r2SCAN run on F6Rb2Sn [P-3m1], Ba_{Rb} defect, 1 of 6 replaced (remark: doubtful) finished: length of lattice vector a = 6.057 Å, lattice constant c = 4.701 Å, average bond length at the dopant site (12 nearest neighbors) = 2.894 Å, change in cell volume per atom = -0.938 %
PBEsol run on CdCrSe2 [R3m] finished: length of lattice vector a = 4.152 Å, lattice constant c = 20.59 Å, ρ = 5.224 g/cc, average nearest-neighbor distance ⟨d_NN⟩ = 2.517 Å, shortest interatomic distance = 2.478 Å
PBE+D3(BJ) run on NbSe4Y [P2/m] finished: length of lattice vector a = 5.875 Å, unit-cell edge length b = 3.694 Å, lattice constant c = 6.665 Å, ρ = 5.715 g/cc, average nearest-neighbor distance ⟨d_NN⟩ = 2.625 Å, conventional unit-cell parameter β = 91.06 deg
LDA run on ordered Sn0.25Si0.25Ge0.5 [P3m1], Ga_{Sn} defect, 1 of 9 replaced finished: length of lattice vector a = 4.053 Å, lattice constant c = 6.731 Å, average bond length at the dopant site (4 nearest neighbors) = 2.392 Å, change in cell volume per atom = -1.528 %
r2SCAN run on ordered Ge0.25Si0.75 [C2/m] finished: length of lattice vector a = 7.770 Å, unit-cell edge length b = 7.772 Å, lattice constant c = 6.727 Å, ρ = 3.141 g/cc, average nearest-neighbor distance ⟨d_NN⟩ = 2.365 Å, conventional unit-cell parameter β = 125.2 deg
PBE run on Si2Sn [C2/m] finished: length of lattice vector a = 13.63 Å, unit-cell edge length b = 4.132 Å, lattice constant c = 5.881 Å, ρ = 3.872 g/cc, average nearest-neighbor distance ⟨d_NN⟩ = 2.444 Å, conventional unit-cell parameter β = 115.1 deg
PBEsol run on Cl2Fe2O5Sr3 [I4/mmm], Te_{Cl} defect, Te doping level: 12.5% (remark: not the ground state) finished: length of lattice vector a = 3.885 Å, lattice constant c = 24.05 Å, average bond length at the dopant site (5 nearest neighbors) = 3.072 Å, change in cell volume per atom = 2.433 %
PBE run on CSi [I-4m2], In_{Si} defect, -1.2% biaxial strain in the (001) plane, 1/16 doping finished: length of lattice vector a = 3.060 Å, lattice constant c = 4.500 Å, average bond length at the dopant site (4 nearest neighbors) = 2.135 Å, change in cell volume per atom = 1.966 %
rev-vdW-DF2 run on HfPtSe4 [P-3m1], Sb_{Se} defect (next to 3 Pt), Sb doping level: 6.25% finished: length of lattice vector a = 3.755 Å, lattice constant c = 11.44 Å, average bond length at the dopant site (3 nearest neighbors) = 2.647 Å, change in cell volume per atom = -0.090 %
PBE run on Ge2Mn6Sn4Y [P6/mmm] finished: length of lattice vector a = 5.345 Å, lattice constant c = 8.701 Å, ρ = 8.011 g/cc, average nearest-neighbor distance ⟨d_NN⟩ = 2.653 Å, average distance from Sn to its 8 nearest neighbors = 2.849 Å; vs experiment: a = 5.399, c = 8.68 Å (295 K, powder XRD)
PBEsol run on ordered Cd0.2Hg0.8Te [Cm], Sb_{Te} defect (site 4 of 5), 1 of 15 replaced finished: length of lattice vector a = 7.983 Å, unit-cell edge length b = 4.609 Å, lattice constant c = 18.92 Å, average bond length at the dopant site (4 nearest neighbors) = 2.722 Å, change in cell volume per atom = -0.438 %
PBE run on ordered Sn0.5Si1.5GeC [P3m1] finished: length of lattice vector a = 3.643 Å, lattice constant c = 12.07 Å
PBEsol run on MoN2Nb [P-6m2], Sn_{Mo} defect, 1 of 9 replaced finished: length of lattice vector a = 2.952 Å, lattice constant c = 5.492 Å, average bond length at the dopant site (6 nearest neighbors) = 2.351 Å, change in cell volume per atom = 2.243 %
r2SCAN run on corundum-type Cr2O3 finished: length of lattice vector a = 4.955 Å, lattice constant c = 13.66 Å; vs experiment: a = 4.93, c = 13.51 Å
PBE run on SnGe [P63mc] finished: length of lattice vector a = 4.383 Å, lattice constant c = 7.210 Å
PBEsol run on Lu2Zn17 [R-3m], Cd_{Zn} defect (10-fold site), 1 of 34 replaced finished: length of lattice vector a = 8.785 Å, lattice constant c = 12.94 Å, average bond length at the dopant site (10 nearest neighbors) = 2.655 Å, change in cell volume per atom = 1.564 %
r2SCAN run on ferroelectric LiNbO3 finished: length of lattice vector a = 5.137 Å, lattice constant c = 13.88 Å, ρ = 4.642 g/cc, average nearest-neighbor distance ⟨d_NN⟩ = 1.913 Å, shortest interatomic distance = 1.879 Å; vs experiment: a = 5.148, c = 13.848 Å (powder XRD), density 4.7 g/cm³ (point group 3m, single crystal)
PBEsol run on Ag3In4Sb [Pm], Pb substituting for Ag (next to 1 Ag and 6 In), 8.33% Pb finished: length of lattice vector a = 5.638 Å, unit-cell edge length b = 4.379 Å, lattice constant c = 7.627 Å, average bond length at the dopant site (7 nearest neighbors) = 3.206 Å, change in cell volume per atom = 2.651 %
r2SCAN run on Cl4K2Pt [P4/mmm] finished: length of lattice vector a = 7.033 Å, lattice constant c = 4.127 Å; vs experiment: a = 6.981, c = 4.105 Å (single crystal, 120 K, X-ray diffraction)
r2SCAN run on GeNiRuSi [P2_1], Au_{Ru} defect, Au doping level: 12.5% finished: length of lattice vector a = 4.677 Å, unit-cell edge length b = 4.669 Å, lattice constant c = 4.723 Å, average bond length at the dopant site (13 nearest neighbors) = 2.752 Å, change in cell volume per atom = 1.558 %
PBEsol run on TiMoN [C2/c], O substituting for N, 1 in 10 finished: length of lattice vector a = 5.950 Å, unit-cell edge length b = 7.952 Å, lattice constant c = 4.153 Å, average bond length at the dopant site (6 nearest neighbors) = 2.127 Å, change in cell volume per atom = -0.502 %
r2SCAN run on Ge2Si [C2/m] finished: length of lattice vector a = 13.10 Å, unit-cell edge length b = 3.954 Å, lattice constant c = 5.586 Å, ρ = 4.399 g/cc, average nearest-neighbor distance ⟨d_NN⟩ = 2.386 Å, conventional unit-cell parameter β = 115.2 deg
PBEsol run on CoFeNi2 [Pmmm] finished: length of lattice vector a = 2.438 Å, unit-cell edge length b = 3.551 Å, lattice constant c = 4.890 Å, ρ = 9.107 g/cc, average nearest-neighbor distance ⟨d_NN⟩ = 2.422 Å, shortest interatomic distance = 2.406 Å
PBEsol run on InGaAl2O6 [Cm], Si substituting for Al (site 2 of 2), 1 in 6 finished: length of lattice vector a = 12.64 Å, unit-cell edge length b = 3.071 Å, lattice constant c = 5.852 Å, average bond length at the dopant site (4 nearest neighbors) = 1.661 Å, change in cell volume per atom = 1.605 %
PBE run on rock-salt HfN finished: length of lattice vector a = 4.535 Å, ρ = 13.71 g/cc, average nearest-neighbor distance ⟨d_NN⟩ = 2.267 Å, shortest interatomic distance = 2.267 Å; vs experiment: a = 4.525 Å, density 13.84 g/cm³ (fcc, theoretical density)
PBEsol run on Ti [Fm-3m] finished: length of lattice vector a = 4.056 Å, ρ = 4.763 g/cc, average nearest-neighbor distance ⟨d_NN⟩ = 2.868 Å, shortest interatomic distance = 2.868 Å; vs experiment: Ti (fcc, Fm-3m): a = 4.116 Å (film, nanostructure, nanocrystalline, ECR plasma sputtered on NaCl, X-ray and electron diffraction); Ti (α, hexagonal, P63/mmc): density 4.5 g/cm³
PBEsol run on Cu3Ni, slab cut parallel to the (111) plane, film thickness ~8 Å finished: length of lattice vector a = 5.000 Å, average nearest-neighbor distance ⟨d_NN⟩ = 2.469 Å, out-of-plane distance between the outermost atoms = 6.113 Å
PBEsol run on TiNbRu2 [Fm-3m] finished: length of lattice vector a = 6.187 Å
PBE+D3(BJ) run on Ga4Se3S [P3m1], Pb substituting for Ga (site 3 of 4), 6.25% Pb finished: length of lattice vector a = 3.772 Å, lattice constant c = 15.74 Å, average bond length at the dopant site (4 nearest neighbors) = 2.756 Å, change in cell volume per atom = 2.433 %
r2SCAN run on ordered PtPdGe0.5Sn0.5 [Pmmm], In_{Pd} defect, In doping level: 25% finished: length of lattice vector a = 3.789 Å, unit-cell edge length b = 4.109 Å, lattice constant c = 7.127 Å, average bond length at the dopant site (9 nearest neighbors) = 2.916 Å, change in cell volume per atom = 3.116 %
PBEsol run on MoN2Ti [P-6], Hf_{Ti} defect (site 1 of 3), Hf doping level: 11.1% finished: length of lattice vector a = 5.079 Å, lattice constant c = 5.562 Å, average bond length at the dopant site (6 nearest neighbors) = 2.142 Å, change in cell volume per atom = 1.372 %
PBE run on CoNi3Si8 [P4/mmm], Cu substituting for Ni (site 1 of 2), 1 in 12 finished: length of lattice vector a = 3.837 Å, lattice constant c = 10.85 Å, average bond length at the dopant site (8 nearest neighbors) = 2.400 Å, change in cell volume per atom = 0.832 %